{"formula": "CsGaSe2", "sg": "C2/c", "xc": "B3PW91", "computed band gap [eV]": 3.90}
{"formula": "Ba₃MgO", "sg": "Pm3̄m, no. 221", "xc": "SevenNet-l3i5 (machine-learned potential)", "volume [Å³ per atom]": 37.7}
{"formula": "Zr₃Te", "sg": "Pm3̄m, no. 221", "xc": "MS0", "computed band gap [eV]": 0.00}
{"formula": "NaTl₂InBr₄", "sg": "P2/m, no. 10", "xc": "r2SCAN meta-GGA", "remark": "doubtful", "mean electron mass [electron masses]": 0.33}
{"formula": "TlSe-type thallium indium ditelluride", "xc": "DFT (PBEsol)", "lattice constant a [Å]": 8.405, "lattice constant c [Å]": 7.132, "density [g/cm³]": 7.573, "mean distance to the nearest neighbour [Å]": 3.008, "expt.": "a = 8.478, c = 7.186 Å (diffraction)"}
{"formula": "Pb₂MgSn₂S₅", "sg": "R3̄m, no. 166", "xc": "DFT (PBEsol)", "volume [Å³ per atom]": 23.4}
{"formula": "NbTe", "sg": "P-6m2", "xc": "DFT-LDA", "density of states within about 0.2 eV of the Fermi level [states/eV per atom]": 0.672, "mean Fermi velocity [10⁵ m/s]": 4.541}
{"formula": "CaCdNH", "sg": "P63mc", "xc": "PBEsol+D3(BJ)-ATM", "energy of formation [eV per atom]": -0.44}
{"formula": "RbP₃", "sg": "I4/mcm, no. 140", "xc": "DFT-LDA", "volume [Å³ per atom]": 29.4}
{"formula": "LaAu2Pt3", "sg": "Cmmm", "xc": "r2SCAN meta-GGA", "electron-phonon coupling constant λ": 0.502, "electrons' mean free path at 300 K [nm]": 5.982}
{"formula": "cobalt(II) telluride (CoTe)", "sg": "P6₃/mmc, no. 194", "case": "cell parameters taken from CrTe", "xc": "DFT-LDA", "net moment [μB per atom]": 0.53}
{"formula": "MgSc4C2S", "sg": "P-6m2", "xc": "DFT (PBEsol)", "energy of formation [eV per atom]": -0.90}